Ni<sub>3</sub>S<sub>4</sub> in Fd-3m (-1.5% uniaxial deformation along [111]) was studied in PET-OMat-S (machine-learned potential), where its mean atomic volume equals 15 A^3/atom. As measured, unstrained Ni3S4 (Fd-3m) has a volume of 16.05 Å³/atom (diffraction).
Within DFT-r2SCAN, Ta3W2C5 in I4/mmm (at 6 GPa) is found to have a mean atomic volume of 11 A^3/atom.
Within DFT-r2SCAN, rutile SnO<sub>2</sub> in P4<sub>2</sub>/mnm ((001) biaxial strain, ε = +0.8%) is found to have a directional harmonic mean hole mass ⟨1/m<sub>h</sub>*⟩⁻¹ of 1.438 mₑ, an E<sub>strain</sub> of 1.528 meV per atom and an average of the two in-plane principal stresses (tension taken as positive) of 2.508 GPa.
MgIn<sub>2</sub>Te<sub>4</sub> in I-4 was studied in AM05, where its calculated band gap E<sub>g</sub> equals 1.2 eV.
Within DFT-HSE06, NaBiTi2O6 in P4/mmm is found to have a calculated minimum direct band gap of 3.770 eV. When Bi0.5Na0.5TiO3 (rhombohedral perovskite, R3c) is measured, the band gap is 3.3 eV.
Within PBE+D3(BJ), ZnHgI4 in P-4m2 (+1.2% biaxial strain in the (001) plane) is found to have a calculated minimum direct band gap of 1.507 eV.
Within DFT-PBEsol, ThPt<sub>2</sub>Ge<sub>2</sub> in P4/nmm ((001) biaxial strain, ε = +1%) is found to have a mean atomic volume of 19 A^3/atom.
CdHgSSe in R3m (at 4 GPa) was studied in Stillinger-Weber (force field), where its mean atomic volume equals 25 A^3/atom.
Within DFT-PBEsol, Cu<sub>6</sub>AlGe in Pmm2 ((100) biaxial strain, ε = -2%) is found to have a mean atomic volume of 12 A^3/atom.
La2CoSnO6 in P4/mmm (at 9 GPa) was studied in DFT-PBEsol, where its a equals 3.882 Å, its cell parameter along the c axis equals 7.794 Å, its density equals 7.798 g/cm³, its average nearest-neighbour interatomic distance equals 2.050 Å, its shortest bond length from Co to its first coordination sphere equals 1.885 Å and its maximum distance from Co to its first-shell neighbors equals 1.941 Å.
Within DFT-r2SCAN, a sheet of NbSeTe (biaxial in-plane strain ε = +2%) is found to have a N(E) within ~0.2 eV of E<sub>F</sub> of 0.979 states/eV per atom, an E<sub>strain</sub> of 9.830 meV per atom and an average in-plane stress σ<sub>2D</sub> (+ tensile, − compressive) of 1.988 N/m.
Within DFT-PBEsol, Mn<sub>3</sub>PtNi<sub>2</sub>Sb<sub>3</sub> in P3m1 is found to have a net spin moment of 1.3 Bohr magnetons per atom.
Within HSEsol, double perovskite Ba<sub>2</sub>NiMoO<sub>6</sub> (remark: not the ground state) is found to have a calculated band gap E<sub>g</sub> of 3.2 eV.
Within PET-OMAD-S (machine-learned potential), TaVSe5 in I4mm is found to have a mean atomic volume of 36 A^3/atom.
Within DFT-PBEsol, Cd4SeSTe2 in Pm (+2.4% biaxial strain in the (001) plane) is found to have an E<sub>strain</sub> of 6.387 meV per atom and an average of the two in-plane principal stresses (tension taken as positive) of 1.525 GPa.
Within MACE-MPA-0 (machine-learned potential), FeCo<sub>3</sub> in Cmmm is found to have an E<sub>form</sub> of 0.0 eV atom⁻¹.
A sheet of BiSBr (biaxial in-plane strain ε = +0.75%) was studied in HSEsol, where its ionization potential (IP) equals 7.3 eV.
Within MACE-MPA-0+D3(BJ) (machine-learned potential), In<sub>3</sub>GaP<sub>3</sub>As in Ima2 is found to have an E − E(Pm ordering) of -9.982 meV per atom.
Sc<sub>6</sub>GaTe<sub>2</sub> in P-62m was studied in SevenNet-l3i5 (machine-learned potential), where its Hill-averaged shear modulus G<sub>H</sub> equals 24.13 GPa, its Young's modulus (Voigt–Reuss–Hill average) equals 65.15 GPa, its elastic tensor component C<sub>11</sub> equals 101.2 GPa, its elastic tensor component C<sub>12</sub> equals 65.32 GPa, its elastic tensor component C<sub>13</sub> equals 53.55 GPa and its elastic tensor component C<sub>33</sub> equals 104.5 GPa.
In<sub>5</sub>Ga<sub>3</sub>O<sub>12</sub> in P1 ((001) biaxial strain, ε = +1%) was studied in DFT (LDA), where its calculated band gap E<sub>g</sub> equals 0.9 eV.
wurtzite MgSe in P63mc (+1.8% shear strain between [0001] and [11-20]) was studied in DFT (LDA), where its calculated band gap E<sub>g</sub> equals 2.3 eV. In experiments on unstrained MgSe (zinc blende, F-43m), the band gap is 4.05 eV (300 K).
ScGaAlN<sub>3</sub> in P3m1 was studied in DFT (LDA), where its directional harmonic mean hole mass ⟨1/m<sub>h</sub>*⟩⁻¹ equals 0.762 mₑ.
Within DFT-r2SCAN, HfSTe in P-3m1 is found to have a N(E) within ~0.2 eV of E<sub>F</sub> of 0.247 states/eV per atom.
Within DFT-PBE, MgZn<sub>3</sub>S<sub>4</sub> in Pmm2 is found to have an E<sub>form</sub> of -1.0 eV atom⁻¹.
HfZr3O8 in Amm2 (-1.5% biaxial strain in the (001) plane) was studied in PET-MAD-S 1.6 (machine-learned potential), where its mean atomic volume equals 11 A^3/atom.
Sn<sub>2</sub>Si<sub>3</sub>C<sub>2</sub>Ge<sub>3</sub> in R3m ((0001) biaxial strain, ε = +2.4%) was studied in DFT-r2SCAN, where its N(E) within ~0.2 eV of E<sub>F</sub> equals 0.086 states/eV per atom.
AgBiO<sub>2</sub> in P4mm was studied in r²SCAN+rVV10, where its calculated minimum direct band gap equals 0.664 eV.
Within DFT-r2SCAN, Hf3Al3C5 in P63/mmc (+1% biaxial strain in the (0001) plane) is found to have a N(E) within ~0.4 eV of E<sub>F</sub> of 0.078 states/eV per atom, an E<sub>strain</sub> of 3.867 meV per atom and an average of the two in-plane principal stresses (tension taken as positive) of 5.112 GPa.
Within MS2, bcc Sn in Im-3m (at 0.5 GPa) (remark: doubtful) is found to have a relative enthalpy ΔH vs. the Pm-3m polymorph of -32.95 meV per atom.
SnSi<sub>4</sub>C<sub>5</sub> in R3m was studied in PET-OMAD-S+D3(BJ) (machine-learned potential), where its lowest zone-center optical phonon frequency (negative if imaginary) equals 98.44 cm⁻¹.
Within DFT-HSE06, Hf2SnGeO8 in Immm (-0.8% biaxial strain in the (001) plane) is found to have a calculated minimum direct band gap of 3.610 eV.
CrTiWN<sub>3</sub> in P-3m1 was studied in WC (remark: doubtful: it includes the strain energy of another functional's geometry), where its E<sub>form</sub> equals -1.1 eV atom⁻¹.